Computed values

We ran MACE-MPA-0 (machine-learned potential) on TiSnSi2O8 (Immm) and found that its mean atomic volume is 9.7 A^3/atom.
We ran PBEsol on a nanosheet of Mn2AsPSe6 (on the lattice of Mn2AsPS6) (remark: doubtful: a control may not isolate what it is meant to, or may not be quite as described) and found that its E_vac − E_F is 4.64 eV.
We ran r2SCAN on lead hafnate (P4mm) and found that its ρ_calc is 10.08 g cm⁻³, its avg. NN distance r_NN is 2.137 Å, its cell length a is 4.119 Å and its mean Hf-site bond distance (CN = 5) is 2.059 Å.
We ran optB88-vdW on ordered Hf0.2Ti0.8Se2 (P-3m1) (-1.2% biaxial strain in the (0001) plane) and found that its mean atomic volume is 22.7 A^3/atom.
We ran HSE06 on VNbO4 (Cmmm) (on the lattice of TaNbO4) and found that its highest spin magnetic moment among all atomic sites is 1.353 μ_B.
We ran PBEsol on CaZrMn2Co2 (Imm2) (+1% biaxial strain in the (001) plane) and found that its density of electronic states g(E) within roughly 0.2 eV on either side of the Fermi level is 1.010 states/eV per atom, its DOS spin polarization near E_F is -13.05 %, its highest spin magnetic moment among all atomic sites is 2.121 μ_B, its E(ε) − E(0) is 1.168 meV per atom and its direction-averaged in-plane stress σ_ip (positive for tension) is 1.355 GPa.
When BiSbSe3 (Cm) is calculated with HSE06@PBE, the computed electronic band gap is 0.54 eV.
When ordered Cd0.5Zn0.5Te (P-4m2) is calculated with PW91, the lowest Γ-point phonon frequency excluding acoustic modes (imaginary reported as negative) is 40.74 cm⁻¹.
When PbGe2SiO8 (C2) is calculated with PBEsol, the mean atomic volume is 14.9 A^3/atom.
When a nanosheet of ordered Mg0.5Cd0.5Cl2 (+2% uniaxial strain in its plane, at right angles to a shortest lattice vector, other dimensions held) is calculated with HSE06@PBE, the ionization energy is 8.95 eV.
We ran PBEsol on FeSi-type ruthenium monosilicide (-1.5% biaxial strain in the (001) plane) and found that its mean atomic volume is 12.7 A^3/atom.
We ran PBE on MnPd (R-3m) (remark: not the ground state) and found that its magnetization M is 2.11 Bohr magnetons per atom.
When Pt2PdNiSi4 (Pm) (-1% biaxial strain in the (001) plane) is calculated with PBEsol, the density of electronic states g(E) within roughly 0.2 eV on either side of the Fermi level is 0.271 states/eV per atom, the E(ε) − E(0) is 2.613 meV per atom and the direction-averaged in-plane stress σ_ip (positive for tension) is -2.905 GPa.
We ran PBE on ordered Ge0.25Si0.75O2 (P3) (-2% biaxial strain in the (11-20) plane) and found that its computed electronic band gap is 4.74 eV.
We ran SevenNet-0 (machine-learned potential) on AlSb (F-43m) and found that its mean atomic volume is 30.2 A^3/atom. Experimentally, AlSb (F-43m) has a volume of 28.86 Å³/atom (diffraction).
When Bi2ScAlO6 (P4/mmm) is calculated with revPBE, the computed lowest direct bandgap is 1.048 eV.